Computed values

ordered Ge1.5Si1.5N4 (Imm2), bismuth replacing germanium (Bi_Ge) (4-fold site), 1 in every 6 substituted; r2SCAN; a-axis length 5.706 Å; unit-cell parameter b 5.777 Å; unit-cell edge length c 8.150 Å; ⟨dNN⟩ (dopant site, 4-fold coordination) 2.107 Å; ΔV/V (per-atom volumes) 5.742 %
SnGe3Si2N8 (R3m), aluminum replacing silicon (Al_Si) (6-fold site), 1 in every 4 substituted; mBJ (remark: doubtful); net magnetic moment of the simulation cell (spin only) 1 μB
Ga2CO (P3m1); MACE-MPA-0 (machine-learned potential); frequency of the lowest Γ-point optical mode (negative values denote imaginary frequencies) 95.10 cm⁻¹
Co (Fd-3m), (111) face, film 5.6 angstroms in thickness; r²SCAN+rVV10; average DOS within approximately ±0.2 eV of the Fermi level 1.004 states/eV per atom; spin polarisation in the vicinity of the Fermi level -73.69 %; maximum spin magnetic moment on a single atom 2.082 μB
WVN2 (Imm2), (100) face, film 5.6 angstroms in thickness; PBEsol; surface formation energy 2.99 J m⁻²
GeBiSbTe4 (R3m), sheet, 1 layer thick; r²SCAN+rVV10; ΔEf -0.09 eV atom⁻¹
Co2ZrSi2 (I4/mmm); SevenNet-l3i5 (machine-learned potential); ΔEf -0.83 eV atom⁻¹
Ti2Ag4K3CsTe8 (Amm2); PBEsol; mixing enthalpy with respect to P42/mcm Cs2Ag2TiTe4 and P42/mcm K2Ag2TiTe4 2.042 meV atom⁻¹
B1 LiCl, (110) face, film 5.4 angstroms in thickness; PBEsol; E_vac − E_CBM 1.68 eV
Ga2O3, (100) film, thickness ~12 Å, In replacing the outermost Ga atoms; PBE; calculated band gap Eg 2.20 eV
ordered GaP0.2As0.8 (R3m); PBEsol (remark: without LO-TO splitting); highest-frequency Γ mode without LO–TO splitting 357 cm⁻¹
half-Heusler SnInLi (F-43m), (110) face, film 9.4 angstroms in thickness; PBEsol; surface formation energy 0.54 J m⁻²
tetragonal LiBO2, (110) face, film 8.9 angstroms in thickness; PW91 (remark: doubtful: it includes the strain energy of another functional's geometry); surface formation energy 0.69 J m⁻²
SiO2 (P6222); PBE; atomic volume 14.0 Å³ per atom; vs measured: volume = 13.23 Å³/atom (diffraction)
Ga5InTe6 (Cm), sheet, thickness of 2 layers; PBE0@PBE; calculated band gap Eg 2.18 eV
TaVC2 (P4/mmm), (110) surface, 8.6 Å film; WC; average DOS within approximately ±0.2 eV of the Fermi level 0.512 states/eV per atom
wurtzite ZnS (P63mc), (10-10) surface, 6.6 Å film; WC; E_vac − E_CBM 3.47 eV; vs measured: ZnS (phase not stated): electron affinity = 3.9 eV (300 K)
BiInAg (Imm2); AM05 (remark: doubtful: it includes the strain energy of another functional's geometry); ΔEf 0.09 eV atom⁻¹
B1 ZrN; PBEsol; Voigt-Reuss-Hill Poisson ratio ν_VRH 0.250; longitudinal wave velocity of the polycrystalline aggregate 8.107 km/s; transverse sound velocity vt of the polycrystalline aggregate 4.680 km/s; θD^el 679.3 K; vs measured: Poisson's ratio = 0.25, Debye temperature = 515 K (calorimetric, heat capacity)
Cu2Sb (P4/nmm), (100) surface, 9.9 Å film; vdW-DF2 (remark: doubtful: it includes the strain energy of another functional's geometry); surface formation energy 0.57 J m⁻²
Ga2InSb3 (Imm2); PBE (remark: doubtful); θD^el 220.7 K
AgGaTe2 (I-42d); r2SCAN; atomic volume 30.5 Å³ per atom; vs measured: volume = 29.51 Å³/atom (diffraction)
CoRh (P-6m2), (11-20) face, film 6.6 angstroms in thickness; PET-OMat-S (machine-learned potential); surface formation energy 2.36 J m⁻²
Co2Fe, (0001) film, ≈12-Å-thick layer, film plane {111} in the underlying cubic frame, outermost Co exchanged for Pt; PW91 (remark: doubtful); net magnetic moment μ 1.54 μB/atom